1. IrSn2 (Fm-3m), at 1 GPa: DFT-PBEsol lowest zone-center optical phonon frequency (negative if imaginary) 148.8 cm-1
2. MgZnGa (No. 119): DFT-PBEsol V/N 21 Å³ per atom
3. TaNb3C4 (No. 12): DFT-PBEsol formation energy per atom -0.7 eV/atom
4. NbReS2Se2 (No. 156): DFT-r2SCAN (remark: doubtful: it includes the strain energy of another functional's geometry) formation energy per atom -0.7 eV/atom
5. Sn2Ge2SeTe3 (No. 8): PET-MAD-S 1.6 (machine-learned potential) (remark: without LO-TO splitting) highest optical phonon frequency at Γ 161 cm-1
6. In2GaTe4 (No. 156): PBE+D3(BJ) ρ_calc 5.813 g/cm³, average nearest-neighbour interatomic distance 2.781 Å, unit cell dimension a 4.321 Å, cell length c 14.31 Å, mean first-shell distance ⟨R⟩ for the Te site 2.838 Å
7. HfTiO2S2 (No. 65), at p = 12 GPa: DFT-PBEsol V/N 14 Å³ per atom
8. CaCl2-type CaBr2 (Pnnm), +2.4% biaxial strain in the (100) plane: DFT-r2SCAN V/N 34 Å³ per atom; vs observed: unstrained CaBr2 (Pnnm): volume 32.74 Å³/atom (diffraction)
9. K2ClF (No. 123): DFT (LDA) calculated electronic band gap 5.3 eV
10. Sr2Zn3As2O2 (No. 139): SevenNet-0 (machine-learned potential) V/N 18 Å³ per atom
11. MoSTe, two-dimensional crystal, under an in-plane biaxial strain of +2%: DFT-PBEsol E_strained − E_unstrained 9.869 meV per atom, mean in-plane 2D stress (positive = tensile) 2.556 N/m
12. K2W3O9 (No. 164), [11-20] axis strained uniaxially by -0.5%: MACE-MPA-0 (machine-learned potential) V/N 13 Å³ per atom
13. AuCuNiSn (No. 216): PET-OMat-S (machine-learned potential) formation energy per atom 0.1 eV/atom
14. Sn2SSe, two-dimensional crystal, uniaxial strain of +1.2% parallel to the shortest primitive vector: DFT-PBE (remark: doubtful) ionization potential 4.3 eV
15. Sc2ZrN2S2 (No. 187): DFT-PBE V/N 17 Å³ per atom
16. HfZrSn2Se8 (C2), -3% biaxial strain in the (010) plane, other dimensions held: HSE06@PBE (remark: doubtful: the step to a band edge, which was taken from another method's bands, may not hold here) calculated electronic band gap 1.6 eV